[r²SCAN] orthorhombic CaCuNSr (Cmcm): mass per unit volume = 3.988 g/cm³, mean nearest-neighbor separation = 2.489 Å, a-axis length = 3.744 Å, b = 19.34 Å, lattice parameter c = 4.723 Å, mean bond length between the Cu site and its 2 nearest neighbours = 2.539 Å
[GGA-PBEsol] tetragonal Co₈Fe (I4/mmm), uniaxially strained by +2% along [110], zero transverse strain: net spin moment = 1.72 μB per atom
[r²SCAN] triclinic AsIn₃Te₄Zn (P1): conduction-band effective mass = 0.10 m_e
[LAK] monoclinic Cd₃Mg₄MnS₄Te₄ (Cm), uniaxially strained by +4.5% along [010], zero transverse strain: net spin moment = 0.31 μB per atom
[r²SCAN] orthorhombic Co₄Ni (Immm), -1.6% (100) biaxial strain: density of states within about 0.2 eV of the Fermi energy = 0.882 states/eV per atom, spin polarization near the Fermi level = -69.80 %, maximum spin magnetic moment on a single atom = 1.897 μB
[HSE06+D3] monoclinic HfSe₃ (P2₁/m), uniaxial strain ε = -1% along [100]: a-axis length = 5.314 Å, b = 3.714 Å, lattice parameter c = 9.610 Å, mass per unit volume = 7.333 g/cm³, mean nearest-neighbor separation = 2.521 Å, minimum first-shell distance around Se = 2.342 Å; vs experiment: HfSe3 (P21/m): a = 5.379 Å (295 K, powder X-ray diffraction, on the paper's own axes)
[optPBE-vdW] tetragonal GeNb₂Ni₂Si₃ (P4mm): enthalpy of formation = -0.12 eV per atom
[r2SCAN+D3(BJ)] trigonal ReS₄Se₂Ta₂ (P3m1): density of states within about 0.2 eV of the Fermi energy = 0.585 states/eV per atom, maximum spin magnetic moment on a single atom = 0.510 μB
[r2SCAN+SOC] tetragonal Ba₂HgIrN (P4/mmm): enthalpy of formation = -0.67 eV per atom
[vdW-DF-cx] cubic O₈TiZr₃ (P4̄3m), external pressure of 7.5 GPa: computed min. direct gap = 3.530 eV
[vdW-DF-C09] hexagonal Co₂MoNi₃ (P6̄m2): net spin moment = 0.76 μB per atom
[HISS] cubic Ru₃V (Pm3̄m): computed Eg = 0.00 eV
[GGA-PBEsol] Sc2OsAu (P4/mmm) (remark: without LO-TO splitting): highest Γ-point phonon frequency = 314 cm-1
[evGW0@r2SCAN] triclinic C₁₂H₁₆NiO₂S₈ (P1̄), external pressure of 2 GPa: computed min. direct gap = 1.738 eV
[DFT-LDA] FeO (I4/mmm), on the lattice of FeN: net spin moment = 0.00 μB per atom
[GGA-PBEsol] YTa4Mn5 (P4/mmm), on the lattice of YHf4Mn5: density of states within about 0.2 eV of the Fermi energy = 0.853 states/eV per atom, spin polarization near the Fermi level = -52.03 %, maximum spin magnetic moment on a single atom = 0.593 μB